Simulation summary

Task: estimate the PBE0@PBE result for a (110)-oriented film of caesium chloride (CsCl) (about 8 Å thick, with Ag for the outermost Cs).
Answer: electron affinity (EA) 5.50 eV

Q: What does HSE06@PBE give for a 2D sheet of InGaSSe in P3m1, no. 156 (2 layers) (remark: doubtful)?
A: The electron affinity (EA) is 4.73 eV.

Measurements on ZnTe (F-43m) find an electron affinity of 3.53 eV.
Q: What does rSCAN give for the (110) zinc-blende ZnTe surface (10.9 Å film)?
A: The electron affinity (EA) is 3.47 eV.

Q: What does HSE06 give for the (111) surface plane of carbon (C) in Fd-3m, no. 227 (4.1 Å film, hydrogen-capped)?
A: The electron affinity (EA) is 0.94 eV.

Q: What does PBE give for the (110) GeSiO4 surface in I41md, no. 109 (6.5 Å film)?
A: The electron affinity (EA) is 5.62 eV.

Task: estimate the PBEsol result for the (001) AlSc2N3 surface in I4/mmm, no. 139 (6.5 Å film).
Answer: electron affinity (EA) 2.15 eV

Q: What does LDA give for the (11-20) surface plane of zinc silicon nitride (ZnSiN2) in P3m1, no. 156 (9.2 Å film)?
A: The electron affinity (EA) is 4.46 eV.

Task: estimate the HSEsol result for the (100) BaScO2I surface in Cmcm, no. 63 (12.1 Å film).
Answer: electron affinity (EA) 4.20 eV

Q: What does PBEsol give for the (11-20) Ga3PAs2 surface in P3m1, no. 156 (7.9 Å film)?
A: The electron affinity (EA) is 4.11 eV.

Q: What does PBEsol give for the (010) Cd2ZnTe3 surface in Imm2, no. 44 (13.5 Å film)?
A: The electron affinity (EA) is 3.87 eV.

Task: estimate the PBEsol result for the (010) surface of SnGeSeTe in R3m (6.3 Å film).
Answer: electron affinity (EA) 4.23 eV

Experiment gives GaSe (phase not stated) an electron affinity of 3.35 eV.
Task: estimate the PBE+D3(BJ)+SOC result for a sheet of β-GaSe in P63/mmc (1 layer).
Answer: electron affinity (EA) 3.77 eV

Q: What does AM05 give for the (110) RbNaHI surface in P4mm, no. 99 (12.3 Å film)?
A: The electron affinity (EA) is 0.90 eV.

Q: What does PBE+D3(BJ) give for a 2D sheet of Sb2SeTe2 in R3m, no. 160 (1 layer) (remark: doubtful)?
A: The electron affinity (EA) is 4.02 eV.

Task: estimate the HSE06@PBE result for the (11-20) surface plane of potassium hexafluorobromate(V) (KBrF6) in R-3, no. 148 (7.6 Å film).
Answer: electron affinity (EA) 4.26 eV

Task: estimate the PBEsol result for the (10-10) surface of 2H-SiC in P63mc (8.0 Å film, hydrogen-capped).
Answer: electron affinity (EA) 2.16 eV

As measured, InSe (layered, R3m) has an electron affinity of 4.45 eV (few layers).
Q: What does HSE06@PBE give for a 2D sheet of beta-indium(II) selenide (1 layer)?
A: The electron affinity (EA) is 4.13 eV.

Task: estimate the PBEsol result for the (100) surface of Ga5P2As3 in Imm2 (3.9 Å film).
Answer: electron affinity (EA) 3.72 eV

Q: What does WC give for the (11-20) surface of InGaAlP3 in P3m1 (7.9 Å film)?
A: The electron affinity (EA) is 4.11 eV.

Q: What does revPBE give for the (110) zinc-blende copper monobromide surface (10.1 Å film)?
A: The electron affinity (EA) is 3.37 eV.

Task: estimate the HSEsol result for the (11-20) Al2CS surface in R3m, no. 160 (6.9 Å film).
Answer: electron affinity (EA) 3.50 eV

Task: estimate the RPBE+D3 result for the (0001) surface of akimotoite (MgSiO3) in R-3 (18.3 Å film).
Answer: electron affinity (EA) 1.01 eV

Task: estimate the r2SCAN+D4 result for a 2D sheet of La2N2IBr (remark: doubtful).
Answer: electron affinity (EA) 4.45 eV

Task: estimate the PBEsol result for the (010) surface of InAlN2 in Cm (8.3 Å film).
Answer: electron affinity (EA) 4.32 eV

In the lab, TiO2 (rutile, P42/mnm) shows an electron affinity of 4 eV.
Task: estimate the LDA result for the (110) rutile titanium(IV) oxide surface (9.7 Å film).
Answer: electron affinity (EA) 6.36 eV

Q: What does HSEsol give for the (11-20) CuYOS surface in R3m, no. 160 (5.7 Å film)?
A: The electron affinity (EA) is 2.11 eV.

Task: estimate the r2SCAN result for the (001) Ca2VN3 surface in C2/c, no. 15 (5.7 Å film).
Answer: electron affinity (EA) 2.51 eV

Task: estimate the PBE+D3(BJ) result for the (11-20) In2Al3AsSb4 surface in R3m, no. 160 (8.9 Å film).
Answer: electron affinity (EA) 3.95 eV

Task: estimate the PBEsol result for the (010) InAl2AsBi2 surface in Cm, no. 8 (6.7 Å film).
Answer: electron affinity (EA) 4.42 eV

Task: estimate the HSE06@PBE result for a 2D sheet of 1T-hafnium(IV) selenide (1 layer).
Answer: electron affinity (EA) 4.61 eV

Q: What does r2SCAN+D3(BJ) give for a 2D sheet of Sb4As3Br3 in C2/m, no. 12 (2 layers)?
A: The electron affinity (EA) is 4.97 eV.

Q: What does r2SCAN give for the (100) gamma-aluminium hydride surface (8.1 Å film)?
A: The electron affinity (EA) is 2.66 eV.